crystal & space group & theory & volume [Å³ per atom] & measured \\
\hline
orthorhombic K$_2$PtAs$_2$ & No. 63 & r2SCAN & 28.1 & - \\
monoclinic Ba$_{16}$Ti$_7$GeSe$_{32}$ & No. 8 & HSEsol & 30.3 & - \\
rhombohedral Sc$_4$PdPt$_2$ & No. 166 & r2SCAN & 19.5 & - \\
Ti9O2N4 & P-3c1 & r2SCAN & 11.1 & - \\
tetragonal NaTaO3 & P4/mbm & r2SCAN+rVV10 & 11.8 & NaTaO3 (Pnma): volume 12.54 Å³/atom (diffraction) \\
orthorhombic Sb(TeO$_3$)Cl & No. 62 & r2SCAN+rVV10 & 18.1 & - \\
hexagonal DyCd$_2$ & No. 191 & r2SCAN & 24.0 & - \\
orthorhombic KGe$_3$As$_3$ & No. 55 & r2SCAN+rVV10 & 26.4 & - \\